scheelite-type LuVO4 (I41/a), -2.4% biaxial strain in the (110) plane by TPSSh => calculated bandgap 3.44 eV; vs measured: unstrained LuVO4 (I41/amd): band gap 3.8 eV (single crystal)
Zr2IrCo3 (R-3m) by r²SCAN => density of states within about 0.2 eV of the Fermi energy 1.135 states/eV per atom
orthorhombic Bi2O2S (No. 58) by DFT-LDA => ΔHf -1.01 eV per atom
tetragonal TaW2Mo5 (No. 139) by DFT-LDA => density of states within about 0.2 eV of the Fermi energy 0.504 states/eV per atom
orthorhombic ZnCdHg2SeTe3 (No. 25) by r²SCAN => minimum optical phonon frequency ω_min at the Γ point (imaginary modes negative) 21.83 cm-1
A15 Nb3Ge (No. 223), uniaxially strained by +1.5% along [110] by r²SCAN+SOC => mean atomic volume 17.1 A^3/atom; vs measured: unstrained Nb3Ge (Pm-3n): volume 17.25 Å³/atom (diffraction)
orthorhombic K4Na2Li2TeSe3 (No. 42) by GGA-PBEsol (remark: doubtful) => harmonic mean of the directional hole effective masses 1.103 mₑ
orthorhombic ScGaSe2Te (No. 44) by GGA-PBEsol => D_calc 5.247 g cm⁻³, average nearest-neighbour interatomic distance 2.647 angstrom, Sc–neighbour distance averaged over the 6 closest atoms 2.737 angstrom, Ga–neighbour distance averaged over the 6 closest atoms 2.687 angstrom
tetragonal CuPS3 (No. 136), uniaxially strained by +2.4% along [001] by TASK => calculated bandgap 1.62 eV; vs measured: unstrained CuPS3 (P42/mnm): band gap 2.2 eV (298 K, UV-vis diffuse reflectance)
trigonal Cd2Hg3Zn3Se8 (No. 156) by r²SCAN (remark: without LO-TO splitting) => top zone-centre optical mode 231 cm-1
RbLaF4 (P4/mmm) by GGA-PBEsol (remark: without LO-TO splitting) => top zone-centre optical mode 367 cm-1
trigonal RbKZn2Sb2 (No. 164) by DFT-LDA => harmonic mean of the directional hole effective masses 0.105 mₑ
cubic TaRuAs (No. 216) by DFT-LDA (remark: doubtful) => relative permittivity εr (electronic contribution, averaged over directions) 20.06, polarization-averaged long-wavelength refractive index 4.479
β-TeO3, under biaxial strain of +2.4% in the (0001) plane by r²SCAN => unit cell dimension a 5.054 angstrom, cell length c 12.87 angstrom, D_calc 6.144 g cm⁻³, average nearest-neighbour interatomic distance 1.918 angstrom, minimum distance from Te to its nearest neighbors 1.918 angstrom, distance from tellurium to the furthest atom in its first coordination sphere 1.918 angstrom; vs measured: unstrained TeO3 (R-3c): a = 4.9, c = 13.02 Å (powder X-ray diffraction), density 5.07 g/cm³
tetragonal Ag2CuSbTe4 (No. 121) by r²SCAN (remark: without LO-TO splitting) => top zone-centre optical mode 170 cm-1
rock-salt TaC (Fm-3m), +0.75% shear strain between [001] and [110] by PET-OMAD-S (machine-learned potential) => E_strain 0.215 meV/atom, shear stress σs 0.816 GPa
trigonal Mg2Hg2SSe3 (No. 156), (10-10)-plane biaxial strain: -3%, cell clamped out of plane by HSE => minimum optical phonon frequency ω_min at the Γ point (imaginary modes negative) 16.33 cm-1
orthorhombic Ba2MgInZn2Ga4 (No. 21) by HSE (remark: doubtful) => density of states within about 0.2 eV of the Fermi energy 0.354 states/eV per atom
K2NiF4-type Ba2ZrO4, [110], [001] shear strain component = +6.75% by HSE => calculated minimum direct energy gap 4.734 eV, E_strain 11.62 meV/atom, shear stress σs 3.317 GPa
hexagonal ScZrCu4Ga2 (No. 187) by DFT-LDA => density of states within about 0.2 eV of the Fermi energy 0.453 states/eV per atom
monoclinic Ca2SnGeS4 (No. 10) by B3LYP => elastic Debye temperature θD 368.8 K
monoclinic Lu2Sc2N2O3 (No. 8) by r²SCAN => D_calc 7.075 g cm⁻³, average nearest-neighbour interatomic distance 2.118 angstrom, unit cell dimension a 10.64 angstrom, lattice parameter b 3.235 angstrom, cell length c 8.295 angstrom, conventional-cell β 122.0 °
tetragonal LiIn3P2Se2 (No. 115) by r²SCAN (remark: without LO-TO splitting) => top zone-centre optical mode 357 cm-1
rhombohedral Cd4Zn3S5Te2 (No. 160), under biaxial strain of +1% in the (0001) plane by PET-OMat-S+D3(BJ) (machine-learned potential) => E_strain 1.294 meV/atom, average in-plane stress (tensile positive) 0.815 GPa